Simulation summary

[WC] monoclinic ordered Ta₀.₂₅Nb₀.₇₅P (C2, no. 5) (remark: doubtful: it includes the strain energy of another functional's geometry): mixing enthalpy with respect to I41md NbP and I41md TaP = -0.551 meV per atom
[PBE+D3(BJ)] monoclinic ordered MoS₁.₅Se₀.₅ (C2/m, no. 12): average spacing between neighboring layers = 6.146 Å
[HSE] Al5InAs6 (Cm), (010) surface, 18.3 Å film: calculated E_g = 1.55 eV
[DFT-LDA] orthorhombic ordered In₀.₅Ga₀.₅P (Amm2, no. 38): average electron effective mass = 0.07 mₑ [experiment: In0.5Ga0.5P (alloy, F-43m): electron mass 0.092 m_e (film, optically detected cyclotron resonance)]
[PET-OMAD-S (machine-learned potential)] ZrTiSiGe (Pm): G_H = 79.58 GPa, VRH Young's modulus = 198.8 GPa
[HSE06@PBE] β-Si₃N₄ (0001) surface, 4.4 Å film: ionisation energy = 6.75 eV
[GGA-PBE] tetragonal NbNiAl₂ (I4̄m2, no. 119): N(E) within ~0.2 eV of E_F = 0.854 states/eV per atom, mean Fermi speed = 2.924 10⁵ m/s
[HSE06@PBE] rhombohedral Bi₂SSe₂ (R3̄m, no. 166), atomically thin sheet, 1 layer: calculated E_g (direct) = 1.746 eV
[GGA-PBEsol] cubic PbBi (001) surface (Fm3̄m, no. 225), 6.4 Å film: mean NN distance = 3.059 Å, film thickness t from the outermost nuclear positions = 3.843 Å, shortest interatomic distance = 3.059 Å
[RPBE] CdTe, (110) film, about 14 Å thick: ionisation energy = 5.15 eV
[GGA-PBE] beta-Sn₃N₄ (P6₃/m, no. 176), O dopant on a N site (site 2 of 2), 1 in 16: cell length a = 9.016 Å, c-axis lattice parameter = 3.490 Å, average distance from the dopant site to its 3 nearest neighbors = 2.158 Å, relative variation of the volume per atom = -0.087 %
[GLLB-SC] hexagonal SnO₂ (P6₃mc, no. 186), atomically thin sheet, 1 layer: average electron effective mass = 0.40 mₑ
[DFT-LDA] Al4P3As (R3m), neutral As vacancy, 32-atom cell (remark: doubtful): net magnetic moment of the simulation cell (spin only) = 0.006 Bohr magnetons, largest atomic spin magnetic moment = 0.001 Bohr magnetons
[MACE-MPA-0 (machine-learned potential)] IrO2 (P42/mnm), neutral Ir vacancy, 24-atom cell, O-rich: defect formation enthalpy ΔH_f = -0.01 eV
[rev-vdW-DF2] orthorhombic HfMo (010) surface (Cmmm, no. 65), 9.8 Å film (remark: doubtful: it includes the strain energy of another functional's geometry): surface energy σ = 1.89 J m⁻²
[PBE+D3(BJ)] LiInO2 (I41/amd), (001) surface, 4.8 Å film: EA = 4.65 eV
[GGA-PBE] InGaS3 (R3c), Pb substituting for In, 1 in 6 (remark: doubtful): net magnetic moment of the simulation cell (spin only) = 0.250 Bohr magnetons, largest atomic spin magnetic moment = 0.032 Bohr magnetons
[MACE-MPA-0 (machine-learned potential)] Ga4AsSb3 (R3m), Si substituting for As, 1 in 4: substitution energy E_sub = 0.82 eV
[HSE06@PBE] monoclinic MgSiO₃ (C2/m, no. 12): calculated E_g = 6.32 eV [experiment: MgSiO3 (enstatite, Pbca): band gap 8.8 eV (300 K, normal-incidence specular reflectance)]
[DFT-LDA] WMoTe4 (P-6m2), neutral Mo-on-Te antisite (next to 3 Mo), 24-atom cell, from the pure elements (remark: doubtful: it includes the strain energy of another functional's geometry): defect formation enthalpy ΔH_f = 4.61 eV
[GGA-PBEsol] rock-salt NbC (001) surface, 11.2 Å film (remark: doubtful: it includes the strain energy of another functional's geometry): surface energy σ = 1.73 J m⁻² [experiment: NbC (Fm-3m): mean surface energy 2.35 J/m²]
[PBE+D3(BJ)] orthorhombic ordered W₀.₇₅Mo₀.₂₅S₂ (Imm2, no. 44), Sb dopant on a Mo site, 1 in 4 (remark: doubtful: the moment doesn't fit the electron count, so bands are partly filled on this k-mesh): net magnetic moment of the simulation cell (spin only) = 0.777 Bohr magnetons, largest atomic spin magnetic moment = 0.078 Bohr magnetons
[PW91] Al₂BN₃, neutral missing N atom in a sheet, 24-atom cell: calculated largest eigenvalue gap in the neighborhood of the Fermi level = 2.768 eV, calculated ε(lowest unoccupied) − ε(highest occupied) = 0.000 eV
[HSE] hexagonal LaCuOS (112̄0) surface (P6̄m2, no. 187), 8.0 Å film: calculated E_g (direct) = 2.953 eV [experiment: bulk LaCuOS (tetragonal layered LaCuOS-type, P4/nmm): band gap 3.14 eV (powder, optical absorption edge)]